First-principles data

* WOF4 [P-1]: B3LYP (remark: it relaxed far from the starting structure) calculated VBM–CBM gap 6.8 eV
* KTaO3 [Pm-3m], on the r2SCAN structure: HSE06 hybrid DFT calculated VBM–CBM gap 3.6 eV [lab value: band gap = 3.65 eV (cubic perovskite, 77 K, second of two analyses of same data, Faraday effect)]
* wurtzite InN: B3LYP calculated VBM–CBM gap 0.9 eV [lab value: band gap = 0.7 eV (wurtzite, 298 K, approximate)]
* CaF2 [No. 225]: HSE06+D3 a 5.417 angstrom [lab value: a = 5.45 Å]
* cubic perovskite CaZrO3: r2SCAN0 cell volume per atom 14 Å³ per atom [lab value: volume = 12.99 Å³/atom (diffraction)]
* KBO2 [No. 167]: r2SCAN meta-GGA cell volume per atom 14 Å³ per atom [lab value: volume = 14.37 Å³/atom (diffraction)]
* orthoferrite SmFeO3 [Pnma]: GGA-PBE (remark: 4f levels left out) calculated VBM–CBM gap 0.6 eV [lab value: optical gap = 2.06 eV]
* layered perovskite Sr2RuO4 [No. 139]: DFT-LDA a 3.794 angstrom, c 12.540 angstrom [lab value: a = 3.87, c = 12.74 Å (K2NiF4 type)]